Calculated properties

When a two-dimensional crystal of VSe$_2$ in P-6m2 (3L) is calculated with SCAN+rVV10 (remark: doubtful), the electron affinity is 5.35 eV.
We ran SevenNet-0 (machine-learned potential) on Au substituting for Cu (site 5 of 5) in Pt4NiCu11 in Fmmm (1 in 22) and found that its substitution energy is 0.15 eV.
When a (100) slab of NiSi in Pmmn (film 5.9 angstroms in thickness) is calculated with DFT-LDA, the work function is 4.95 eV. When NiSi (Pnma) is measured, the work function is 4.84 eV (approximate value).
When neutral antisite niobium on the titanium sublattice (NbTi) (next to 6 N) in Ti$_2$Nb$_2$CN$_3$ in P4/mmm (32-atom simulation cell, with respect to the elemental phases) is calculated with mBEEF (remark: doubtful: it includes the strain energy of another functional's geometry), the defect formation energy is 1.56 eV.
When a neutral missing sulfur atom (VS) (next to 1 Cd, 1 Mg and 2 Zn) in MgCdZn$_4$S$_6$ in R3 (48-atom simulation cell, with respect to the elemental phases) is calculated with HSE (remark: doubtful: it includes the strain energy of another functional's geometry), the defect formation energy is 3.13 eV.
When the (001) surface of ScNb2O6 in P21/c (11.3 Å film) is calculated with SevenNet-l3i5 (machine-learned potential), the surface energy is 0.77 J/m².
We ran GGA-PBEsol on Cu$_4$Zn$_3$Al$_2$ in P-3m1 and found that its energy of formation is -0.13 eV per atom.
We ran MACE-MPA-0 (machine-learned potential) on a neutral missing tantalum atom (VTa) in TaW$_4$MoN$_6$ in P3m1 (48-atom simulation cell, with respect to the elemental phases) (remark: doubtful: the cells may differ in a second way, such as a distortion that only some of them made, so their differences needn't come from the stated change) and found that its defect formation energy is -0.24 eV.
When substitutional iron on the nickel site (Fe$_{\mathrm{Ni}}$) (site 2 of 2) in Ni$_3$V$_2$O$_8$ in Cmce (on 1 of 6 sublattice sites) is calculated with SOGGA11, the net spin moment of the cell is 14 μB and the largest spin moment on one atom is 3.702 μB.
We ran r²SCAN on substitutional ruthenium on the antimony site (RuSb) in famatinite Cu$_3$SbS$_4$ in I-42m (on 1 of 4 sublattice sites) and found that its density of states within about 0.4 eV of the Fermi level is 0.294 states/eV per atom.
We ran r²SCAN on substitutional tantalum on the copper site (TaCu) in auricupride (AuCu$_3$) (on 1 of 24 sublattice sites) and found that its substitution energy is 1.03 eV.
When InSbSe3 in Cmc21 is calculated with DFT-LDA, the calculated smallest direct gap is 0.959 eV. In experiments on InSbSe3 (Pnma), the band gap is 0.92 eV (optical measurement).
We ran PBEsol+DMFT on substitutional antimony on the magnesium site (SbMg) in Mg$_6$TiO$_8$ in Fm-3m (on 1 of 24 sublattice sites) (remark: doubtful: the result may have an error that comes from the set-up or the analysis) and found that its largest lasting moment of a d shell in the paramagnet is 0.000 μB and its largest instantaneous moment of a d shell is 1.111 μB.
We ran r²SCAN on a (100) slab of TiVO$_4$ in Pmma (film 5.7 angstroms in thickness) (remark: doubtful: the result may have an error that comes from the set-up or the analysis) and found that its largest spin moment on one atom is 0.964 μB.
When Nb$_2$Cr$_3$Si in P6$_3$/mmc is calculated with rSCAN, the density of states within about 0.4 eV of the Fermi level is 0.540 states/eV per atom.
When a (010) slab of Hf$_5$TaC$_6$ in C2/m (film 14.6 angstroms in thickness) is calculated with PET-OMAD-S (machine-learned potential), the surface energy is 3.54 J/m².
When beta′-MoO$_3$ is calculated with HSE (remark: doubtful), the energy of formation is -1.88 eV per atom. As measured, MoO3 (Pnma) has a formation enthalpy of -755 kJ/mol (298 K).
We ran HSE on a neutral missing mercury atom (VHg) in CsRbHgSn in Amm2 (32-atom simulation cell, with respect to the elemental phases) (remark: doubtful: it includes the strain energy of another functional's geometry) and found that its defect formation energy is 1.37 eV.
When neutral antisite zirconium on the titanium sublattice (ZrTi) in ZrTiN$_2$ in I4$_1$/amd (32 atoms per supercell) is calculated with r2SCAN+SOC, the density of states within about 0.4 eV of the Fermi level is 0.404 states/eV per atom.
When CaPdCd in Pnma is calculated with GGA-PBEsol, the density of states within about 0.4 eV of the Fermi level is 0.418 states/eV per atom.
We ran WC on a (110) slab of Al$_2$GeS in I-42d (film 3.9 angstroms in thickness) and found that its ionization potential is 5.18 eV.
We ran r²SCAN on substitutional rhenium on the iron site (ReFe) (next to 4 Fe and 4 Ge) in Fe$_3$Ge in Fm-3m (on 1 of 24 sublattice sites) and found that its lattice constant a is 5.773 Å, its mean distance from the doped site to its 8 nearest neighbours is 2.562 Å and its change in volume per atom is 1.082 %.
When substitutional germanium on the gold site (GeAu) in A15 Nb$_3$Au (on 1 of 8 sublattice sites) is calculated with GGA-PBEsol, the substitution energy is -0.94 eV.
When a neutral missing palladium atom (VPd) (site 4 of 5) in ZrTiPd$_{14}$ in P4/mmm (32 atoms per supercell) is calculated with HSE, the density of states within about 0.4 eV of the Fermi level is 0.520 states/eV per atom.